ordered Cs0.25Na0.75Cl (Pm-3m) by LDA → cell volume per atom 27.5 Å3/atom
3R-CaSi2 (R-3m) by LDA → cell volume per atom 21.2 Å3/atom; vs measured: CaSi2 (P-3m1): volume 22.25 Å³/atom (diffraction)